DFT results

Ga2Al2N3P [Cm] was studied in optB88-vdW (remark: doubtful: it includes the strain energy of another functional's geometry), where its formation energy per atom equals -0.85 eV/atom.
Within r²SCAN, fluorite-type neptunium dihydride (+2.4% biaxial strain in the (001) plane) (remark: not the ground state) is found to have a volume of 12.1 Å3/atom.
When KSbF6 (cubic, Ia-3) is measured, the density is 3.457 g/cm³. KSbF6 (potassium hexafluoroantimonate) [R-3] was studied in GGA-PBEsol, where its volumetric mass density equals 3.645 g/cc, its average nearest-neighbor distance equals 2.030 Å, its lattice parameter along the a axis equals 7.574 Å, its lattice constant c equals 7.562 Å and its mean Sb-site bond distance (CN = 6) equals 1.907 Å.
Within RS-DDH, cubic lead titanate is found to have a calculated smallest valence-to-conduction band gap at the same k-point of 2.574 eV and a median optical transition energy of 6.428 eV.
InB5N3P3 [Cm] was studied in GGA-PBEsol, where its volume equals 11.1 Å3/atom.
Within HSE06+BSE, BaSrZr2O6 [R3m] (at 5 GPa) is found to have a BSE refractive index at 589 nm of 2.202.
V5Ge3 [P63/mcm] was studied in r²SCAN (remark: doubtful), where its net spin moment equals 0.29 μB/atom.
Within r²SCAN, CaB2O3F2 [P31m] is found to have a bulk modulus B of 91 GPa.
Sn4Cd2STe5 [P3m1] was studied in HSE, where its calculated energy gap equals 0.00 eV.
Within r²SCAN, MgCdPt3Si [R3m] is found to have a volumetric mass density of 12.73 g/cc, an average nearest-neighbor distance of 2.573 Å, a lattice parameter along the a axis of 5.476 Å, a lattice constant c of 11.30 Å and a mean Cd-site bond distance (CN = 16) of 3.082 Å.
Cu2CdSnSe3Te [Amm2] was studied in PET-OMAD-S (machine-learned potential), where its polycrystalline transverse sound velocity equals 1.780 km s⁻¹ and its θD from the mean sound velocity equals 202.9 K.
Within GGA-PBEsol, Ni2Pd2Sn3 [Amm2] is found to have a volumetric mass density of 9.368 g/cc, an average nearest-neighbor distance of 2.622 Å, a lattice parameter along the a axis of 3.896 Å, a lattice constant b of 3.683 Å, a lattice constant c of 16.96 Å and a mean first-shell distance at the Pd site of 2.765 Å.
Within HSE, BaAuP [I-4m2] is found to have a density of electronic states g(E) within roughly 0.2 eV on either side of the Fermi level of 0.084 states/eV per atom, a modulus of rigidity (Hill average) of 30.70 GPa, an isotropic Young's modulus in the Voigt–Reuss–Hill (VRH) scheme of 78.87 GPa, a C11 of 102.8 GPa, a C12 of 41.00 GPa and a C13 of 33.32 GPa.
LaZr [Pm-3m] was studied in vdW-DF3-opt2, where its calculated energy gap equals 0.00 eV.
Within HSEsol, Rb3ReO4 [Imm2] is found to have an average electron effective mass of 1.89 m_e.
Experimentally, H2NiO2 (P-3m1) has a volume of 7.80 Å³/atom (293 K, diffraction). Within DFT-LDA, beta-H2NiO2 is found to have a volume of 6.9 Å3/atom.